Calculated properties

| Crystal | Space group | System | Theory | Remark | Result | expt. |
|---|---|---|---|---|---|---|
| Sc₄HfTiIn₆ | I4/mmm, #139 | (001) biaxial strain, ε = +2.25% | DFT (LDA) | - | total magnetic moment per atom 0.0 μB per atom | - |
| ScLa2 | C2/c | - | MS2 | - | DOS near EF (about ±0.2 eV) 1.731 states/eV per atom | - |
| ZrNi₃B | Pm3̄m, #221 | - | MACE-MPA-0 (machine-learned potential) | - | lowest ω_opt(Γ) (< 0 if imaginary) -131.6 cm⁻¹ | - |
| Y₂AlSi₂ | Immm, #71 | (001) biaxial strain, ε = +1% | PET-OMAD-S (machine-learned potential) | - | volume 20 Å3/atom | unstrained Y2AlSi2 (Immm): volume = 20.17 Å³/atom (diffraction) |
| Cu2MnGeS4 | I-4 | - | DFT-HSE06 | - | total magnetic moment per atom 0.0 μB per atom | - |
| MnAlSn | I4mm, #107 | - | DFT-HSE06 | - | lowest ω_opt(Γ) (< 0 if imaginary) 168.7 cm⁻¹ | - |
| TiZnBi | I4/mmm, #139 | - | DFT-PBEsol | - | DOS near EF (about ±0.2 eV) 0.650 states/eV per atom | - |
| ZnLaNi2As2 | P-3m1 | on the lattice of MgLaNi2As2 | HISS | - | computed bandgap 0.0 eV | - |
| PdCoO₂ delafossite | - | +0.75% [11̄00] uniaxial strain | MACE-MPA-0 (machine-learned potential) | - | E(ε) − E(0) 0.246 meV/atom; axial stress under uniaxial loading (tensile positive) 0.951 GPa | - |
| Ti₂WCu₆ | P6/mmm, #191 | - | MS2 | - | volume 13 Å3/atom | - |
| MgB₂SeS₃ | Cm, #8 | - | optPBE-vdW | without LO-TO splitting | top zone-centre optical mode 746 cm⁻¹ | - |
| CaAg₃Ga₂ | Cmmm, #65 | - | HSEsol+SOC | - | volume 19 Å3/atom | - |
| cubic ZnSe | - | - | PET-OMAD-S (machine-learned potential) | - | volume 22 Å3/atom | volume = 22.76 Å³/atom (diffraction) |
| Gd6As2PSb3 | C2/m | - | PBEsol+SOC | - | DOS near EF (about ±0.4 eV) 0.448 states/eV per atom; max. atomic spin moment ms 6.748 μ_B; maximum absolute local orbital moment 0.044 μ_B | - |
| Sb₂SnSe₅ | P1, #1 | (001) biaxial strain, ε = -0.8% | r2SCAN+D3(BJ) | without LO-TO splitting | top zone-centre optical mode 249 cm⁻¹ | - |
| Cu₂GeTe₃ | Imm2, #44 | (010) biaxial strain, ε = -2% | PET-MAD-S 1.6 (machine-learned potential) | - | volume 26 Å3/atom | - |
| SrCaAuSb | F4̄3m, #216 | - | PET-OMAD-S (machine-learned potential) | - | modulus of rigidity (Hill average) 22.37 GPa; Young's modulus E in the Hill approximation 57.57 GPa; C11 89.76 GPa; C12 22.66 GPa; C44 16.96 GPa; Poisson's ratio νH in the Hill approximation 0.287 | - |
| half-Heusler TiCoSb | F-43m | +1.5% biaxial strain in the (001) plane, other dimensions held | AM05 | - | direction-averaged hole mass mh (harmonic mean) 0.766 m0 | unstrained TiCoSb (half-Heusler C1b, F-43m): hole mass = 1.9 m_e (single crystal, heavy holes, ARPES) |
| HfTa₂N | P4/nmm, #129 | - | WC | - | DOS near EF (about ±0.2 eV) 0.653 states/eV per atom | - |
| SnZn3Se2STe | Cm | - | DFT-PBEsol | - | E_f -0.5 eV/atom | - |
| YZr2N3 | I4/mmm | - | DFT-HSE06 | - | DOS near EF (about ±0.2 eV) 0.198 states/eV per atom | - |
| BaCaCdS3 | Cmcm | - | DFT-HSE06 | - | computed bandgap 3.3 eV | - |
| KLu₂FeSe₆ | R3̄, #148 | - | DFT-PBEsol | - | total magnetic moment per atom 0.2 μB per atom | - |
| PbLaLiSeTe₂ | Cmcm, #63 | - | DFT-r2SCAN | - | volume 30 Å3/atom | - |